Calculated properties

[DFT-r2SCAN] Zr2GaSi3(104) slab [Amm2, orthorhombic]: surface energy = 1.42 J/m2
[DFT-r2SCAN] Li2TaO3(105) slab [Immm, orthorhombic]: work function = 1.70 eV
[DFT-r2SCAN] BaMgAl4CSe6 [F-43m, cubic]: formation energy = -1.20 eV/atom
[DFT-r2SCAN] Y3Ni8 [Im-3m, cubic]: density = 7.39 g/cm³, energy above competing phases = 39 meV/atom, cohesive energy = 4.82 eV/atom, states at Fermi level = 0.90 per eV per atom
[DFT-r2SCAN] InZr2N2 [R3m, rhombohedral]: shear modulus = 70 GPa, Young's modulus = 180 GPa
[DFT-r2SCAN] V15RhB16 [Pmm2, orthorhombic]: density = 5.98 g/cm³, energy above competing phases = 28 meV/atom, cohesive energy = 6.31 eV/atom, states at Fermi level = 0.40 per eV per atom
[derived from HSE06, and from the study of self-trapping (r²SCAN+rVV10, with the carrier's self-interaction removed), with any spin-orbit correction] CsHS4 [P1, triclinic]: calculated band gap, with any spin-orbit shift, less the depth of the self-trapped hole's level = 1.42 eV
[DFT-HSE06] CrSnAsO6 [P4_2nm, tetragonal] (remark: the magnetic order is undecided): magnetic moment = 0.00 μB/atom
[r²SCAN+rVV10] Fe2AsP3 [Pm]: bulk modulus = 182 GPa
[DFT-r2SCAN] Ba4Pt3CuAlSi3 [R3, rhombohedral]: calculated band gap = 0.00 eV
[HSE06+D3] AgBe2InTe4 [I-42m]: volume = 26.4 Å³/atom
[r²SCAN+rVV10] Ta5SbSe3 [Cm, monoclinic]: magnetic moment = 0.00 μB/atom
[DFT-r2SCAN] Cu2Mg2PH4Cl7 [Pc, monoclinic]: magnetic moment = 0.00 μB/atom
[DFT-r2SCAN] V2W [I4/mmm, tetragonal]: formation energy = -0.05 eV/atom
[DFT-r2SCAN] Pd3Pb3Bi4(010) slab [Cmcm, orthorhombic], slab: large: adsorption energy of H by r2SCAN = 0.05 eV, adsorption energy of CO by r2SCAN = -1.12 eV, adsorption energy of H less that of CO by r2SCAN = 1.17 eV
[DFT-HSE06] CuGaSiTe4 [I222, orthorhombic]: calculated band gap = 1.02 eV
[DFT-r2SCAN] LaMg8 [I4/mmm], (411) surface: work function = 3.38 eV
[DFT-HSE06] ZrGe7O16 [P2, monoclinic]: magnetic moment = 0.00 μB/atom
[r²SCAN+U] Ti24Nb2O53 [C2, monoclinic]: bulk modulus = 191 GPa
[DFT-r2SCAN] C40 CrSi2 [P6222]: bulk modulus = 216 GPa [lab value: bulk modulus = 172 GPa (single crystal)]
[DFT-r2SCAN] TcGe [P2_13, cubic]: density = 9.76 g/cm³, energy above competing phases = 14 meV/atom, cohesive energy = 5.23 eV/atom, states at Fermi level = 0.76 per eV per atom
[DFT-r2SCAN] TiRh3 [Pm-3m]: density = 10.62 g/cm³, energy above competing phases = -58 meV/atom, cohesive energy = 5.92 eV/atom, states at Fermi level = 0.83 per eV per atom [lab value: density = 10.51 g/cm³]
[the study of doping limits (r²SCAN, against HSE06's band edges)] Al2GeTe [I-42d]: p-type doping limit above the valence-band top = 0.21 eV, n-type doping limit below the conduction-band bottom = 0.28 eV, lower doping limit = 0.21 eV
[DFT-r2SCAN] Ni10Cu2Zn4N3 [I4/mmm, tetragonal]: formation energy = -0.14 eV/atom
[DFT-r2SCAN] Cu4Al3Te7 [Cmc2_1, orthorhombic]: shear modulus = 23 GPa, Young's modulus = 61 GPa
[r²SCAN+rVV10] ordered Sn0.5Ge0.5F4 [C2/m, monoclinic]: shear modulus = 22 GPa, Young's modulus = 53 GPa
[r²SCAN+U] V3As2O9 [P4bm]: formation energy = -2.05 eV/atom
[DFT-r2SCAN] Cu2PoO4 [I41/a]: density = 8.43 g/cm³, energy above competing phases = 9 meV/atom, cohesive energy = 3.94 eV/atom
[r²SCAN+rVV10] TaSe3 [P2_1/m, monoclinic]: shear modulus = 29 GPa, Young's modulus = 71 GPa
[RPBE] Pd5B [P2_1/c, monoclinic]: adsorption energy of H by RPBE = -0.26 eV, adsorption energy of S by RPBE = -1.33 eV, adsorption energy of H less that of S by RPBE = 1.07 eV
[DFT-r2SCAN] La3PTe2 [Immm, orthorhombic]: formation energy = -1.87 eV/atom
[RPBE against the same mixture relaxed again] Cs2Sc5Th3As4Te6 [R-3m, rhombohedral], compare: mixture: energy in RPBE above the mixture of its competing phases = 46 meV per atom